First-principles data

PBEsol predicts that LiNbCl6 (R-3) has a unit-cell edge length a of 6.152 Å, a c of 16.74 Å, a crystallographic density Dx of 2.838 g/cm³, an average nearest-neighbor distance of 2.377 Å, a min. Nb–1NN distance of 2.352 Å and a d_max from Nb to its first coordination shell of 2.352 Å. PBEsol gives B₄NP₃ (Pmm2) an E_form of -0.4 eV/atom. PBEsol predicts that ZrHfO₄ (P4̄m2) (+1% uniaxial strain along [110]) has a unit-cell edge length a of 3.583 Å, a c of 5.147 Å, a crystallographic density Dx of 8.389 g/cm³, an average nearest-neighbor distance of 2.070 Å, a min. Zr–1NN distance of 2.076 Å and a d_max from Zr to its first coordination shell of 2.076 Å. Tersoff (force field) gives 2H-Ge (+0.75% biaxial strain in the (0001) plane) a strain-induced change in total energy of 1.450 meV/atom and an average in-plane stress (tensile positive) of 1.348 GPa. HSE06 predicts that Al₂AsSb (P4̄m2) (-1% biaxial strain in the (001) plane) has a calculated VBM–CBM gap of 1.4 eV. PBEsol predicts that a sheet of ZrMo2O8 has a conduction-band effective mass of 0.65 m_0. HSEsol gives a nanosheet of CrAsSe₄ (remark: doubtful: this k-mesh is coarse for a metal) a vacuum work function of 6.0 eV. PBE predicts that Ag₂NiPd (Pmmm) (spins alternating (010) planes) has a max. atomic spin moment ms of 0.537 μ_B and a relative energy E_rel (FM-initialized state taken as zero) of 0.30 meV per Ni atom. Experimentally, SnCo2Ti (Fm-3m) has an ordered moment of 1.03 μB (for Co, Moment per Co). PBE gives Heusler SnCo₂Ti (Fm3̄m) a Fermi-surface average of vF of 3.410 10⁵ m/s, a max. atomic spin moment ms of 1.052 μ_B, a direction-averaged Drude plasma frequency of 2.695 eV and a bulk resistivity × MFP, directional mean of 26.91 10⁻¹⁶ Ω m². PBEsol+SOC gives W (P6₃/mmc) a mean density of states in a window of roughly ±0.2 eV centred on EF of 0.945 states/eV per atom. r²SCAN predicts that AlGaPSb (I4̄m2) has a volume of 24 A^3/atom. MACE-MPA-0 (machine-learned potential) gives GaInAs₂ (Cm) (-2.4% uniaxial strain along [100]) a volume of 27 A^3/atom. PBEsol predicts that a nanosheet of GeSb₂STe₃ has a conduction-band effective mass of 0.12 m_0. MACE-MPA-0 (machine-learned potential) gives Al₂Ga₃Sb₅ (R3m) (+3% uniaxial strain along [1-100]) a volume of 30 A^3/atom. PBE predicts that TiSi₂O₆ (C2) (-1.5% biaxial strain in the (001) plane) (remark: without LO-TO splitting) has a highest phonon wavenumber at q = 0 (without LO–TO splitting) of 1080 cm-1. PBE+D2 predicts that BP (P63/mmc) has a total energy per atom referenced to the zinc-blende (B3) structure of 469.1 meV/atom.